With PBEsol, we obtain for rhombohedral ScGaO3 (R3c) a calculated direct band gap of 3.927 eV. Calculations on orthorhombic Sr2ZrSnO6 (Amm2) with SevenNet-0+D3(BJ) (machine-learned potential) (remark: without LO-TO splitting) yield a maximum zone-center phonon frequency (no LO-TO splitting) of 761 cm^-1. Calculations on rhombohedral ScInGa2O6 (R3) with SevenNet-l3i5+D3(BJ) (machine-learned potential) yield a mean atomic volume of 11.0 Å³ per atom. With PBE0, we obtain for tetragonal La3Ti2N3O4 (I-4m2) (biaxially strained by -4.5% in the (001) plane) a calculated energy gap of 3.06 eV. Calculations on monoclinic SnMgGe2N4 (Cm) (biaxially strained by +1.2% in the (001) plane) with PBE (remark: doubtful) yield a hole eff. mass (directional harmonic avg.) of 0.851 m_0. With PET-OMAD-S (machine-learned potential), we obtain for PtPb (P63/mmc) a mean atomic volume of 22.0 Å³ per atom. Experimentally, it has a volume of 21.49 Å³/atom (diffraction). Calculations on orthorhombic Pb2GaNbO6 (Amm2) with MACE-MPA-0 (machine-learned potential) yield a mean atomic volume of 13.6 Å³ per atom. With PBE, we obtain for rhombohedral Sc4In3N7 (R-3m) (R-3m ordered phase, 29% dissimilar pairs) a calculated direct band gap of 1.615 eV.